DFT results

ordered CdSe0.5Te0.5(11-20) surface [#156], 6.8 Å film by HSEsol → EA 3.80 eV
β-gallium sesquioxide(1 0 0) surface, 6.0 Å film by PBEsol → EA 4.87 eV; vs experimental value: electron affinity 4 eV (single crystal, (100) face, photoemission spectroscopy)